When NaCuSe [Cmme] (under +0.8% of biaxial strain in the (110) plane) is calculated with DFT (PBE), the a-axis lattice constant is 5.754 Å, the b-axis lattice constant is 5.853 Å and the unit cell dimension c is 6.953 Å.
As measured, bulk LiZnPS4 (I-4) has an optical gap of 3.38 eV (at an unstated temperature). We ran DFT (PBEsol) on the (100) surface plane of tetragonal LiZnPS$_{4}$ [I-4] (t$_{film}$ = 5.7 Å) and found that its calculated band gap E$_{g}$ is 2.65 eV.
When the (11-20) surface plane of trigonal NiTeSe [P3m1] (t$_{film}$ = 7.5 Å) is calculated with DFT (PBEsol), the surface energy σ is 0.79 J m-2.
We ran SevenNet-l3i5+D3(BJ) (machine-learned potential) on MgZn2CdO4 [Pm] and found that its formation enthalpy is -1.63 eV per atom.
We ran DFT (r2SCAN) on a sheet of monoclinic Hf$_{2}$ZrSe$_{3}$Te$_{3}$ [Cm] (layer number N = 1) and found that its mean density of states in a window of roughly ±0.2 eV centred on E$_{F}$ is 0.110 states/eV per atom.
We ran SCAN on Pb3Zr2TiO9 [Pm] (remark: doubtful: it includes the strain energy of another functional's geometry) and found that its formation enthalpy is -2.68 eV per atom.
When the (010) surface plane of orthorhombic TiGeO$_{4}$ [Cmmm] (t$_{film}$ = 13.0 Å) is calculated with DFT (PBE), the CBM depth below vacuum is 6.38 eV.
We ran DFT (PBE) on rhombohedral K$_{6}$NbSbSe$_{8}$ [R3] and found that its reciprocal of the direction-averaged inverse hole effective mass is 1.343 mₑ.
We ran DFT (PBEsol) on CdZn2O3 [P63mc] and found that its a-axis lattice constant is 3.325 Å and its unit cell dimension c is 16.55 Å.
In experiments on HfSiO4 (hafnon (zircon structure), I41/amd), the formation enthalpy is -2050.6 kJ/mol (298 K, drop solution calorimetry). We ran DFT (PBE) on cubic HfSiO$_{4}$ [F-43m] and found that its formation enthalpy is -3.07 eV per atom.
When tetragonal CdSnHg$_{2}$Te$_{2}$S$_{2}$ [P4/mmm] is calculated with DFT (r2SCAN) (remark: doubtful: it includes the strain energy of another functional's geometry), the energy of mixing ΔE$_{mix}$ (reference states: CdSnHg$_{2}$Te$_{4}$ and CdSnHg$_{2}$S$_{4}$, both in space group P4/mmm) is 29.37 meV/atom.
Experiment gives Ga0.25Al0.75N (alloy, P63mc) a band gap of 5.2 eV (film, doped, 295 K, photoluminescence). When a $\mathrm{C_{N}}$ center (site 2 of 4) in trigonal ordered Ga$_{0.25}$Al$_{0.75}$N [P3m1] (biaxial ε$_{∥}$ = +3% on (0001), doping level 1/16) is calculated with B3LYP, the calculated largest spacing between adjacent energy levels near the Fermi level is 3.481 eV, the calculated gap between the highest occupied and lowest unoccupied levels is 0.000 eV, the total magnetic moment per cell is 1 Bohr magnetons and the highest spin moment of any atom is 0.289 Bohr magnetons.